First-principles data

Compound & Space group & System & Method & Remark & Result & measured \\
\hline
AlN & R3m & under uniaxial strain of -1.6% in the [0001] direction & r²SCAN & - & softest optical mode frequency at q = 0 (negative if unstable) 147.1 cm-1; κ$_l$,avg (300 K) 234.5 W/(m K); in-plane (⊥ c) lattice thermal conductivity at 300 K 258.4 W/(m K); lattice thermal conductivity (κ$_{xx}$ + κ$_{yy}$ + κ$_{zz}$)/3 at 300 K with one isotope per element 234.8 W/(m K) & unstrained AlN (P63mc): thermal conductivity = 180 W/(m K) (ceramic, sintered); unstrained AlN (wurtzite, P63mc): thermal conductivity = 2.85 W/(cm K), or 285 W/(m K) (300 K, highest measured value) \\
BaPb3O4 & I4mm & - & DD-RSH-CAM & - & computed smallest valence-to-conduction band gap at the same k-point 3.906 eV & - \\
In$_3$GaTe$_2$SeS & Cm & - & rVV10 & without LO-TO splitting & top zone-centre optical mode 260 cm-1 & - \\
GaAlTeS$_2$ & Cmc2$_1$ & - & rVV10 & - & average volume per atom 23.6 A^3/atom & - \\
HgSiTe & Pmmn & lattice parameters set to HgSiSe values & SCAN+rVV10 & - & DOS within ~0.2 eV of E$_F$ 0.370 states/eV per atom & - \\
CaCd$_2$Ag$_2$ & I4/mmm & - & MS-B86bl & - & ΔH$_f$ -0.16 eV per atom & - \\
CsInSe2 & C2/c & - & PBEsol & - & average volume per atom 36.6 A^3/atom & - \\
α-Sn & Fd-3m & under uniaxial strain of -3% in the [110] direction & SCAN & - & computed band-gap energy 0.00 eV & unstrained Sn (Fd-3m): band gap = 0 eV (at an unstated temperature) \\